PBE0 gives K2SrP4O12 (I-4) a computed band gap of 8.32 eV. r2SCAN+U predicts that GaCrTeO6 (P4_2nm) has a computed band gap of 2.26 eV. HSE06 predicts that α-KHoW2O8 (remark: 4f levels left out) has a computed band gap of 5.21 eV. HSE06 gives Ca2MnS3 (Pnma) a computed band gap of 2.99 eV. HSE06 predicts that Zn2In2O5 (R3m) has a computed band gap of 2.46 eV. Experiment gives Zn2In2O5 (phase not stated) a band gap of 2.9 eV (3.6e+20 carriers per cm³). PBE0 predicts that Y3GaO6 (Cmc2_1) has a computed band gap of 6.21 eV. In the lab, it shows a band gap of 5.49 eV (powder, UV-visible absorption). HSE06 predicts that SrSn3Te4 (Pm) has a computed band gap of 0.64 eV. HSE06 gives KLiZnO2 (C2/m) a computed band gap of 3.90 eV. HSE06 gives ordered Mg0.8Cd0.2S (R3m) a computed band gap of 3.38 eV. HSE06 predicts that ScSbS3 (P21/m) has a computed band gap of 1.33 eV. r2SCAN gives Hf4Fe2In5 (P2/m) a computed band gap of 0.00 eV. HSE06 gives Bi2GeSe4 (R3m) (remark: without spin-orbit coupling) a computed band gap of 0.46 eV. an optimally tuned hybrid with spin-orbit coupling gives monoclinic HfO2 (P2_1/c) a computed band gap of 6.39 eV. Measurements on it find a band gap of 6.0 eV (monoclinic, approximate). HSE06 predicts that In(SeO3)(OH) (P-1) has a computed band gap of 5.13 eV. DD-r2SCANH with spin-orbit coupling predicts that ullmannite-type IrSbSe (P2_13) has a computed band gap of 1.70 eV. HSE06 gives RbSm(CO3)2 (C2/c) (remark: 4f levels left out) a computed band gap of 6.17 eV. HSE06 predicts that Cu6MoO8 (Pm-3) has a computed band gap of 2.51 eV. G0W0 with spin-orbit coupling gives ordered AgIn0.5Ga0.5Te2 (I-4) a computed band gap of 0.93 eV. Experimentally, AgIn0.5Ga0.5Te2 (alloy, I-42d) has a band gap of 1.16 eV (film, 295 K, optical absorption edge). HSE06 predicts that Cs2PdAs2 (Cmcm) has a computed band gap of 1.41 eV. GW (G0W0@r2SCAN) predicts that HfTeO5 (C2/c) (start: r²SCAN) has a computed band gap of 4.57 eV. r2SCAN+rVV10 predicts that HfTaC2 (R-3m) has a computed band gap of 0.00 eV. HSE06 predicts that GaSiTe (R-3m) has a computed band gap of 1.10 eV. evGW0 predicts that Cs2SnP2 (Ibam) has a computed band gap of 2.78 eV. G0W0 with spin-orbit coupling predicts that MgZn2Te3 (Cc) has a computed band gap of 2.74 eV.